DFT results

Compound & Space group & System & Theory & Remark & Result & lab value \\
\hline
monoclinic Cu$_{3}$V$_{2}$FeO$_{6}$ (copper vanadium iron oxide) & C2/m & - & PBE+U & - & largest local spin magnetic moment μ$_{spin}$ 4.260 μ_B & - \\
ClScTe & - & isolated sheet, -2% uniaxial strain along the shortest lattice vector & HSEsol & - & calculated minimum direct energy gap 3.066 eV & - \\
cubic N$_{8}$SiTi$_{5}$ & F$\bar{4}$3m & under biaxial strain of +2% in the (001) plane, other dimensions fixed & r²SCAN & - & hole effective mass (harmonic mean over directions) 0.691 m_e; energy relative to the unstrained structure 13.90 meV/atom; mean in-plane stress σ$_{∥}$ (positive = tensile) 10.73 GPa & - \\
monoclinic Sc$_{4}$AlGaN$_{6}$ (scandium aluminum gallium nitride) & C2/m & under biaxial strain of +2.4% in the (001) plane, other dimensions fixed & PBEsol0 & - & calculated E$_{gap}$ 2.4 eV & - \\
Sn & P63/mmc & - & GFN1-xTB (tight binding) & - & average volume per atom 34 Å³ per atom & Sn (I41/amd): volume 27.06 Å³/atom (298 K, diffraction) \\
rhombohedral Pb$_{2}$BiTaO$_{6}$ (lead bismuth tantalum oxide) & R$\bar{3}$ & - & vdW-DF-cx & - & average volume per atom 15 Å³ per atom & - \\
trigonal B$_{5}$GaN$_{5}$P & P3m1 & - & rVV10 & - & average volume per atom 10 Å³ per atom & - \\
orthorhombic intermetallic VCoAg & Imm2 & biaxial ε$_{∥}$ = +3%, (001) plane & GGA-PBE & doubtful & length of lattice vector a 3.055 Å; b-axis lattice constant 3.211 Å; lattice constant c 8.735 Å; ρ$_{calc}$ 8.440 g/cm^3; mean nearest-neighbor separation 2.512 Å; minimum distance from Co to its nearest neighbors 2.433 Å & - \\
ilmenite LN & - & - & GGA-PBEsol & - & calculated minimum direct energy gap 3.954 eV & LiNbO3 (R3c): smallest direct gap 4.12 eV (optical absorption) \\
monoclinic NbO$_{8}$TaTiV & Cm & - & GGA-PBE & doubtful: it includes the strain energy of another functional's geometry & E$_{form}$ -2.7 eV per atom & - \\
B2 cobalt monoaluminide & Pm$\bar{3}$m & - & WC & doubtful: it includes the strain energy of another functional's geometry & E$_{form}$ -0.6 eV per atom & formation enthalpy -26.4 kcal/mol, or -0.572 eV/atom (CsCl type) \\
tetragonal Pb$_{2}$SnZr$_{3}$O$_{9}$ (lead tin zirconium oxide) & P4/mmm & - & GGA-PBEsol & - & E$_{form}$ -2.5 eV per atom & - \\
Heusler AlRu$_{2}$Ta & - & P = 10 GPa & GGA-PBE & - & average volume per atom 14 Å³ per atom & - \\
tetragonal magnesium metaniobate & P4$_{2}$/mnm & - & MACE-MPA-0 (machine-learned potential) & without LO-TO splitting & ω$_{max}$(Γ) 839 cm^-1 & MgNb2O6 (Pbcn): highest zone-centre phonon 906.8 cm⁻¹ (powder, doped, Raman) \\
CrPtTe4 & P-3m1 & - & GGA-PBE & - & N(E) within ~0.2 eV of E$_{F}$ 0.301 states/eV per atom; near-E$_{F}$ spin polarization 17.78 %; largest local spin magnetic moment μ$_{spin}$ 2.719 μ_B & - \\
Ge3Si3N8 & Cc & - & PBE+D3 & - & electron band mass 0.41 m_e & - \\
trigonal MgBe$_{2}$As$_{2}$ (magnesium beryllium arsenide) & P$\bar{3}$m1 & - & GW (G₀W₀@PBE) & - & calculated E$_{gap}$ 0.9 eV & - \\
alpha-caustic soda & Cmcm & input structure: Cmcm, No. 63 & GW (G₀W₀@PBE) & - & calculated E$_{gap}$ 5.6 eV & - \\
trigonal Cd$_{2}$S$_{3}$SeZn$_{2}$ & P3m1 & - & Stillinger-Weber (force field) & - & bulk modulus B$_{0}$ 77 GPa & - \\
wurtzite beryllium telluride & - & biaxial ε$_{∥}$ = +0.75%, (0001) plane & GGA-PBE & - & energy relative to the unstrained structure 0.880 meV/atom; mean in-plane stress σ$_{∥}$ (positive = tensile) 1.028 GPa & - \\
Ag2CuSn & Pm & +0.8% uniaxial strain along [010] & rev-vdW-DF2 & - & N(E) within ~0.4 eV of E$_{F}$ 0.258 states/eV per atom & - \\
wurtzite gallium(III) arsenide & - & - & GGA-PBEsol & - & lowest zone-centre optic mode frequency (negative when imaginary) 54.23 cm^-1 & - \\
TiTa2Nb3N6 & P3m1 & -1.6% biaxial strain in the (0001) plane & rev-vdW-DF2 & - & N(E) within ~0.4 eV of E$_{F}$ 0.292 states/eV per atom & - \\
RbNb2O5 & Cmmm & -1.5% biaxial strain in the (001) plane & r²SCAN & - & maximum first-shell Nb–neighbour separation r$_{max}$ 2.132 Å; out-of-plane strain ε$_{⊥}$ for the (001) orientation 0.309 % & - \\